With Boltzmann equation in r²SCAN, we obtain for FeSi-type OsSi (P2₁3, #198) a share of the lattice thermal conductivity that is tunnelling between modes at 300 K by the Boltzmann equation in r2SCAN of 0.49 %, a ratio of the best direction's lattice thermal conductivity to the worst's at 300 K by the Boltzmann equation in r2SCAN of 1.00, a lattice thermal conductivity in its worst direction at 300 K by the Boltzmann equation in r2SCAN of 17.08 W/(m K), a mean width of the phonons, as a share of their frequency, at 300 K by the Boltzmann equation in r2SCAN of 0.50 %, a mean lattice thermal conductivity at 300 K by the Boltzmann equation in r2SCAN of 17.08 W/(m K) and a mean lattice thermal conductivity in r2SCAN at 300 K in grains of 20 nm of 5.5 W/(m K).

Calculations on a Sr₃ZnIn(100) slab (P2₁/m, #11) with r²SCAN yield a work function of 2.62 eV.

With r²SCAN+rVV10, we obtain for Bi₂O₂S (Pnnm, #58) a formation energy of -1.11 eV per atom.

With r²SCAN, we obtain for GdFe₄Ga₈ (I4/mmm, #139) a density of 8.03 g/cm³, an energy above competing phases of 21 meV/atom, a cohesive energy of 3.73 eV/atom and a states at Fermi level of 0.53 per eV per atom.

With r²SCAN, we obtain for Zr₅VSb₂ (I4/mcm, #140) a volume of 21.8 Å³ per atom.

With r²SCAN, we obtain for A15 Ta₃Sn a root-mean-square Fermi velocity of 2.84 10⁵ m/s.

Calculations on Sr₁₄Sn₃As₁₂ (R3, #146) with r²SCAN+rVV10 yield a lattice thermal conductivity along a at 300 K by the Boltzmann equation in r2SCAN of 1.02 W/(m K), a lattice thermal conductivity along b at 300 K by the Boltzmann equation in r2SCAN of 1.02 W/(m K), a lattice thermal conductivity along c at 300 K by the Boltzmann equation in r2SCAN of 0.96 W/(m K), a free path beyond which half of the heat is carried at 300 K by the Boltzmann equation in r2SCAN of 26.4 nm, a mean lattice thermal conductivity with one isotope of each element at 300 K by the Boltzmann equation in r2SCAN of 1.00 W/(m K) and a share of the heat-carrying phonons' scattering that is by four-phonon collisions at 300 K by the Boltzmann equation in r2SCAN of 5.6 %.

With AMSET, without screening, in r²SCAN with spin-orbit coupling, we obtain for Zn2Ge2AsP3 (C2) (temperature: 600, carriers: electrons, doping: 19) a Seebeck coefficient with 10¹⁹ electrons per cm³ at 600 K by AMSET of -410 μV/K.

Calculations on LiBa₄CuO₄(CO₃)₂ (I-42m, #121) with HSE06 yield a volume of 14.1 Å³ per atom.

With r²SCAN+rVV10, we obtain for Mg₂Zn₃SeS₄ (I-4m2, #119) a volume of 21.2 Å³ per atom.

With r²SCAN, we obtain for ScGa3N4 (Cm) a formation energy of -0.90 eV per atom.

Calculations on CsPN₂ (Cmce, #64) (temperature: 300) with r²SCAN yield a lattice thermal conductivity in its best direction at 300 K by the Boltzmann equation in r2SCAN of 8.52 W/(m K), a mean lattice thermal conductivity with one isotope of each element at 300 K by the Boltzmann equation in r2SCAN of 5.38 W/(m K), a share of the heat-carrying phonons' scattering that is by four-phonon collisions at 300 K by the Boltzmann equation in r2SCAN of 6.7 %, a free path beyond which half of the heat is carried at 300 K by the Boltzmann equation in r2SCAN of 7.1 nm, a lattice thermal conductivity along a at 300 K by the Boltzmann equation in r2SCAN of 8.52 W/(m K) and a lattice thermal conductivity along b at 300 K by the Boltzmann equation in r2SCAN of 0.64 W/(m K).

Calculations on Zr8Sn (I4/mmm) with r²SCAN yield a density of 6.83 g/cm³, an energy above competing phases of 33 meV/atom, a cohesive energy of 5.57 eV/atom and a states at Fermi level of 0.99 per eV per atom.

With the bands' velocities (r²SCAN, with PBEsol's spin-orbit correction), we obtain for Hf₃ZrC₂ (R-3m, #166) a plasma energy in r2SCAN, with any correction for spin-orbit coupling of 3.51 eV.

Calculations on Li2Cd2O3 (R-3m) with HSE06 yield a computed least direct gap of 2.46 eV.

With r²SCAN+U+rVV10, we obtain for TiGe₂O₆ (P4₂/mnm, #136) a computed least direct gap of 2.17 eV.

With r²SCAN, we obtain for Li4CaZn2 (Cmmm) a computed band gap of 0.00 eV.

Calculations on Sc₅S₇ (C2/m, #12) with phonons alone in r²SCAN, at 300 K yield a mean free path of electrons at 300 K in r2SCAN, with any correction for spin-orbit coupling of 7.0 nm and a phonon-limited resistivity at 300 K of 82.22 μΩ cm.

Calculations on RbSmS₂ (R-3m, #166) with HSE06, without spin-orbit coupling (remark: 4f levels left out) yield a computed band gap in the photodiode of 3.14 eV.

Calculations on CdAlSbTe (R3m, #160) with r²SCAN with spin-orbit coupling yield a split-off energy of the valence edge in r2SCAN of 0.726 eV, a spin splitting at the valence edge in r2SCAN of 0.000 meV, a linear coefficient of the valence edge's spin splitting in r2SCAN of 0.02 eV Å, a share of Rashba's pattern in the valence edge's spins in r2SCAN of 0.00 % and a spin splitting at the conduction edge in r2SCAN of 0.000 meV.

Calculations on Tl₁₂As (Im-3, #204) with Eliashberg theory (on r²SCAN's linear response, with PBEsol's spin-orbit correction) yield a Sommerfeld coefficient γ in r2SCAN, with any correction for spin-orbit coupling of 57.75 mJ/(mol K²), a superconducting temperature by anisotropic Eliashberg theory in r2SCAN, with any correction for spin-orbit coupling of 7.3 K, an electron-phonon coupling λ of 2.62, a superconducting temperature by isotropic Eliashberg theory in r2SCAN, with any correction for spin-orbit coupling of 7.2 K, a spread of the superconducting gap over the Fermi surface in r2SCAN, with any correction for spin-orbit coupling of 20 % and a London penetration depth without defects in r2SCAN, with any correction for spin-orbit coupling of 118 nm.

With r²SCAN+rVV10, we obtain for kyanite (Al₂SiO₅) (P-1, #2) a bulk modulus of 195 GPa. Measurements on it find a bulk modulus of 193 GPa (single crystal, single-crystal X-ray diffraction to 4.56 GPa).

With Kwant, on bands from HSE06 with spin-orbit coupling, we obtain for wurtzite-derived Zn₂SbN₃ a peak forward tunnelling current of 3.03 log₁₀ of A/cm², a tunnelling resistance at zero bias of -4.6 log₁₀ of Ω cm² and a tunnelling current at a reverse bias of 0.3 V of 4.9 log₁₀ of A/cm².

With r²SCAN+U, we obtain for Li₃Mn₃Ti₂O₁₀ (P-1, #2) a density of 3.90 g/cm³ and an energy above competing phases of 58 meV/atom.